We ran PBE+U on triclinic Ba1 Co1 O7 P2 [P-1, triclinic] and found that its volume is 13.7 Å³ per atom. In the lab, it shows a volume of 12.73 Å³/atom (diffraction).

When tetragonal ordered Ti0.5Zr0.5O2 [P4/mmm, tetragonal] is calculated with PBEsol, the volume is 10.0 Å³ per atom.

When orthorhombic sodium trisulfide [Cmc21, orthorhombic] is calculated with PBEsol, the volume is 20.6 Å³ per atom.

We ran GFN1-xTB (tight binding) on wurtzite indium arsenide ((0001) plane strained biaxially by -3%) and found that its volume is 27.1 Å³ per atom. In experiments on unstrained InAs (F-43m), the volume is 27.79 Å³/atom (diffraction).

When tetragonal Ca1 La2 Te4 [I-42d, tetragonal] is calculated with PBEsol, the volume is 30.7 Å³ per atom.

When cinnabar-phase cadmium telluride is calculated with Stillinger-Weber (force field), the volume is 32.5 Å³ per atom. When CdTe (F-43m) is measured, the volume is 34.01 Å³/atom (diffraction).

When orthorhombic Si4 Ta1 Zr1 [F222, orthorhombic] is calculated with PET-MAD-S 1.6 (machine-learned potential), the volume is 15.3 Å³ per atom.

When Ge2N2O [Cmc21] is calculated with MACE-MPA-0 (machine-learned potential), the volume is 14.2 Å³ per atom. In the lab, it shows a volume of 13.68 Å³/atom (diffraction).